First-principles data

trirutile zinc tantalate, +3% uniaxial strain along [001] by DD-r²SCANH -> calculated VBM–CBM gap 4.9 eV; vs experiment: unstrained ZnTa2O6 (Pbcn): band gap 4.36 eV
tetragonal AlGaAs2O8 [I-4m2, tetragonal] by PBEsol+D3 -> volume per atom 10 A^3/atom
NiSnF6 [R-3], -1% uniaxial strain along [0001] by r²SCAN-L -> volume per atom 13 A^3/atom; vs experiment: unstrained NiSnF6 (R-3): volume 13.18 Å³/atom (diffraction)
tetragonal Mg2PdSi2 [P4/mbm, tetragonal] by DFT (PBEsol) (remark: without LO-TO splitting) -> highest phonon wavenumber at q = 0 (without LO–TO splitting) 429 1/cm
rhombohedral Ba2STe [R-3m, rhombohedral] by r2SCAN meta-GGA -> elastic stiffness constant C33 56.90 GPa, elastic stiffness constant C44 28.79 GPa, ν_H 0.257, longitudinal wave velocity of the polycrystalline aggregate 3.713 km/s, aggregate shear-wave velocity V_S 2.122 km/s, Debye temperature Θ_D from the average sound velocity 208.5 K
Nb3Ru [Fm-3m], at 5 GPa by HISS -> minimum optical phonon frequency ω_min at the Γ point (imaginary modes negative) 211.9 1/cm
Pd6AgAu3Sb2 [Cm] by DFT (PBEsol) -> Debye temperature Θ_D from the average sound velocity 205.1 K
rhombohedral nickel carbide, +2% uniaxial strain along [11-20], other dimensions held by DFT-LDA -> density of states within about 0.2 eV of the Fermi energy 0.653 states/eV per atom
monoclinic Ba2RuCdO6 [C2/m, monoclinic] by PBEsol+SOC -> net magnetization 0.2 μB per atom
ilmenite-type ZnSnO3 [R-3], +2.4% uniaxial strain along [0001] by HISS -> calculated VBM–CBM gap 4.6 eV; vs experiment: unstrained ZnSnO3 (R-3): band gap 3.7 eV (powder, optical absorption)
orthorhombic tin dioxide [Pbca, orthorhombic] by DFT (PBEsol) -> volume per atom 11 A^3/atom; vs experiment: SnO2 (P42/mnm): volume 11.91 Å³/atom (diffraction)
Co2PdAl3 [P4/mmm] by DFT-LDA -> density of states within about 0.2 eV of the Fermi energy 0.379 states/eV per atom
tetragonal NbRuNiAl [I-4m2, tetragonal], at 6 GPa by PET-OMat-S (machine-learned potential) (remark: without LO-TO splitting) -> highest phonon wavenumber at q = 0 (without LO–TO splitting) 339 1/cm
trigonal Al3PSb2 [P3m1, trigonal] by PET-OMat-S+D3(BJ) (machine-learned potential) -> volume per atom 26 A^3/atom
tetragonal Ga5PAs4 [I-4, tetragonal] by GFN1-xTB (tight binding) (remark: without LO-TO splitting) -> highest phonon wavenumber at q = 0 (without LO–TO splitting) 302 1/cm
monoclinic Cs2Al2Sb2S [C2/m, monoclinic] by PBEsol+D3(BJ) -> ΔH_f -0.7 eV atom⁻¹
tetragonal Tl2CdZnF6 [P4/mmm, tetragonal], at 6 GPa by PBEsol+U -> volume per atom 14 A^3/atom
orthorhombic HfTiPd2W2 [Imm2, orthorhombic] by r²SCAN+rVV10 -> density of states within about 0.2 eV of the Fermi energy 0.951 states/eV per atom
TaRuC [P-62m] by DFT (PBEsol) -> volume per atom 12 A^3/atom
In3Al2P2As3 [R3m], +1% biaxial strain in the (0001) plane, other dimensions held by GFN1-xTB (tight binding) -> strain energy E_s 1.997 meV atom⁻¹, average of the two in-plane principal stresses (tension taken as positive) 1.281 GPa
B3 beryllium sulfide, +1% biaxial strain in the (110) plane by GW (G0W0@PBEsol) -> calculated VBM–CBM gap 4.4 eV; vs experiment: unstrained BeS (F-43m): band gap 5.5 eV
Zr2Zn2GaGe [P-6m2] by HSEsol -> density of states within about 0.2 eV of the Fermi energy 0.204 states/eV per atom
tetragonal BaAu2In2 [I4/mmm, tetragonal] by PET-OMAD-S (machine-learned potential) -> minimum optical phonon frequency ω_min at the Γ point (imaginary modes negative) 48.55 1/cm
orthorhombic Cd2TiSe2S2 [Fmm2, orthorhombic] by DFT (PBEsol) -> minimum optical phonon frequency ω_min at the Γ point (imaginary modes negative) 40.43 1/cm, relative permittivity ε_r (electronic contribution, averaged over directions) 7.370, isotropically averaged refractive index n(λ → ∞) 2.715